Q: What does PBE give for AgCo (P6̄m2)?
A: The a-axis length is 2.716 Å, the lattice parameter c is 4.595 Å, the density ρ is 9.437 g/cm3 and the average distance from each atom to its closest neighbor is 2.716 Å.

Task: estimate the LDA result for TlAlSe2 (I4/mcm) (+1.5% biaxial strain in the (100) plane).
Answer: mean atomic volume 25 Å^3/atom

Q: What does SevenNet-0+D3(BJ) (machine-learned potential) give for GaS (R3̄m) (remark: without LO-TO splitting)?
A: The ω_max(Γ) is 337 cm⁻¹.
In experiments on GaS (3R rhombohedral R-3m), the highest zone-centre phonon is 362 cm⁻¹ (film, Raman).

Q: What does PBEsol give for Ti₃HfSi₄ (Pmmm)?
A: The mean density of states in a window of roughly ±0.2 eV centred on EF is 0.540 states/eV per atom.

Task: estimate the PBE result for CaBa₄O₅ (I4/mmm) (biaxially strained by +0.8% in the (100) plane).
Answer: lattice parameter c 27.73 Å, density ρ 5.279 g/cm3, average distance from each atom to its closest neighbor 2.576 Å, smallest first-neighbour distance of barium 2.562 Å, maximum first-shell bond length around barium 3.133 Å and εzz (z normal to the (100) plane) -0.521 %

Task: estimate the HSE03 result for anatase TiO₂ (I4₁/amd) (at 3 GPa).
Answer: theoretical min. direct gap 3.747 eV
In experiments on TiO2 (anatase, I41/amd) at ambient pressure, the smallest direct gap is 3.5 eV.

Q: What does PBEsol give for a freestanding sheet of InBiBr₆ (biaxial in-plane strain ε = +4.8%)?
A: The average distance from each atom to its closest neighbor is 2.729 Å, the thickness t measured between outermost atomic centres is 3.124 Å, the smallest first-neighbour distance of bromine is 2.706 Å and the maximum first-shell bond length around bromine is 2.895 Å.

Q: What does PBE+U give for trirutile CrLi₂F₆?
A: The E_form is -3.0 eV/atom.